HSE06 predicts that V_Ga⁰ (site 3 of 5) in InGa₅N₅Sb in P3m1, #156 (36-atom supercell, referenced to the pure elements) (remark: doubtful: it includes the strain energy of another functional's geometry) has a ΔE_f of 7.50 eV.
OFR2 gives Sc7Ga3N2 in Cmmm a N(E) within ~0.4 eV of E_F of 0.468 states/eV per atom.
HSE06 gives a (101)-oriented film of Au₂SiTe₄ (roughly 10 angstroms thick, using the ordered phase's crystallographic axes, outermost tellurium atoms replaced by selenium) a N(E) within ~0.2 eV of E_F of 0.432 states/eV per atom.
MACE-MPA-0 (machine-learned potential) predicts that CsScS₂ in R3m, #160 has a volume of 26.4 Å³ per atom.
r2SCAN+D3(BJ)+SOC gives a free-standing 2D crystal of TeSe₂ in C2, #5 (5L) (remark: doubtful) a m_e* of 0.23 m_e.
optPBE-vdW predicts that a neutral Zr vacancy in ZrTaSi in P4/nmm (24-atom cell, from the pure elements) (remark: doubtful: it includes the strain energy of another functional's geometry) has a ΔE_f of 4.50 eV.
PBEsol+D3(BJ) predicts that Cl_O (5-fold site) in Sr₂ZnTeO₆ in C2/m, #12 (1 in every 24 substituted) has a calculated largest gap near E_F of 1.104 eV and a calculated highest occupied to lowest unoccupied eigenvalue gap of 0.000 eV. Experiment gives undoped Sr2ZnTeO6 (C2/m) a band gap of 4.14 eV (powder, 298 K, diffuse reflectance).
HSE06 predicts that V_Sn⁰ (9-fold site) in Ti₅Sn₄ in P6₃/mcm, #193 (36-site supercell) has a N(E) within ~0.4 eV of E_F of 0.619 states/eV per atom.
HSE03 predicts that V_Co⁰ (site 1 of 3) in La₂Co₃NiSi₄ in P4̄m2, #115 (30-site supercell) has a N(E) within ~0.4 eV of E_F of 0.409 states/eV per atom, a spin polarisation of the electronic states near the Fermi level of 9.00 %, a M_tot per cell of 12.45 Bohr magnetons and a largest on-site spin moment of 1.691 Bohr magnetons.
r2SCAN gives Cs₈AgAuBr₆ in Immm, #71 a volume of 49.5 Å³ per atom.
PBEsol gives the (010) surface of Ni3AgSn2Bi in Cm (6.3 Å film) a γ_surf of 1.04 J/m².
SevenNet-0 (machine-learned potential) predicts that V_Cl⁰ (next to 1 Mn) in Cs₂CuMnCl₆ in I4/mmm, #139 (30-atom supercell, referenced to the pure elements) has a ΔE_f of 1.03 eV.
r2SCAN predicts that V_Mg⁰ in MgPd₂Zn in P4/mmm, #123 (32-atom supercell, referenced to the pure elements) has a ΔE_f of 2.12 eV.
HSE06 gives Cs₄Au₂Cu₂TeSe₂S in P1, #1 a volume of 40.3 Å³ per atom.
r2SCAN predicts that Ti3CoNi2 in Immm has a N(E) within ~0.4 eV of E_F of 0.799 states/eV per atom and an E_mix (ref. TiCo and TiNi, both Immm) of 3.370 meV per atom.
HSE06 predicts that the (110) facet of Pt₃Au in P4/mmm, #123 (7.9 Å thick film) has a calculated E_gap of 0.00 eV.
r2SCAN predicts that the (101) surface of Sc3Ir2Zn in P4/mmm (6.1 Å film) has a γ_surf of 2.06 J/m².
LDA gives Zr substituting for Hf (next to 10 Hf and 2 Si) in Hf8Si in I4/mmm (1 in 24) (remark: doubtful: it includes the strain energy of another functional's geometry) a substitution energy E_sub of -0.05 eV.
PBEsol predicts that SrCa₂Cu₃O₆ in C2/m, #12 has a polycrystalline longitudinal elastic wave velocity v_l of 6.528 km/s, a polycrystalline transverse sound velocity of 3.674 km/s and a Debye temperature from elastic wave velocities of 531.8 K.
PBEsol predicts that the (110) facet of TaPt in Cmcm, #63 (10.8 Å thick film) has a N(E) within ~0.2 eV of E_F of 1.009 states/eV per atom.
PET-OMat-S+D3(BJ) (machine-learned potential) predicts that Zr2I5Cl in Amm2 has a formation enthalpy of -1.41 eV atom⁻¹.
r2SCAN gives Va_Se⁰ (next to 1 Ga and 3 Mn) in Mn₃GaVSe₈ in R3m, #160 (26-atom supercell, referenced to the pure elements) (remark: doubtful: the cell may not be fully relaxed) a ΔE_f of 1.93 eV.
HSE06 gives Br_Se (next to 3 Bi) in a sheet of Ge₂Bi₂Se₅ (20% Br substitution) a calculated largest gap near E_F of 1.203 eV and a calculated highest occupied to lowest unoccupied eigenvalue gap of 0.000 eV.
r2SCAN predicts that the (112̄0) facet of BaGaSnH in P3m1, #156 (4.5 Å thick film) has an electron affinity (EA) of 3.20 eV.